calcium yttrium aluminum oxide (CaY2AlO) [P4/mmm, no. 123] was studied in SevenNet-0 (machine-learned potential), where its shear modulus (VRH average) equals 37.38 GPa, its Young's modulus (Voigt–Reuss–Hill average) equals 97.59 GPa, its C11 equals 143.4 GPa, its C12 equals 69.45 GPa, its C13 equals 47.49 GPa and its C33 equals 139.2 GPa.

AlAsGa2Sb2 [P3m1, no. 156] was studied in MS-PBEl, where its density of states within about 0.2 eV of the Fermi energy equals 0.033 states/eV per atom.

B4PN3 [Imm2] was studied in rVV10, where its formation energy from the elements equals -0.72 eV atom⁻¹.

Within DFT (PBEsol), intermetallic CoPdNi4 [P3m1, no. 156] (ε_[11-20] = +1.2%, uniaxial) is found to have a lowest zone-center optical phonon frequency (negative if imaginary) of 67.13 cm^-1.

BrI5IrLiRb2 [Cm, no. 8] was studied in DFT (PBEsol), where its average electron effective mass equals 0.80 m0.

Within PET-OMAD-S (machine-learned potential), fcc La is found to have an average volume per atom of 33.8 Å3/atom. In experiments on it, the volume is 37.13 Å³/atom (diffraction).

Within MS-B86bl, L12 Co3Ti [Pm-3m, no. 221] (remark: doubtful) is found to have a net magnetization of 0.70 μB per atom.

Ru2HfGe2 [I4/mmm] was studied in r2SCAN meta-GGA, where its formation energy from the elements equals -0.41 eV atom⁻¹.

Within WC, ScRuGa5 [P4/mmm] is found to have a density of states within about 0.2 eV of the Fermi energy of 0.351 states/eV per atom.

zinc-blende HgSe [F-43m, no. 216] (-1.5% uniaxial deformation along [111], cell otherwise fixed) was studied in N12 (remark: without LO-TO splitting), where its ω_max(Γ) equals 122 cm^-1. When unstrained HgSe (F-43m) is measured, the highest zone-centre phonon is 133 cm⁻¹ (90 K, Raman scattering).

CdI2-type VI2 [P-3m1] (+3% uniaxial strain along [1-100]) was studied in r2SCAN+D3(BJ), where its average volume per atom equals 32.8 Å3/atom.

HfNb3Zn4 [I4/mmm] was studied in HSE06 hybrid DFT, where its calculated band gap Eg equals 0.00 eV.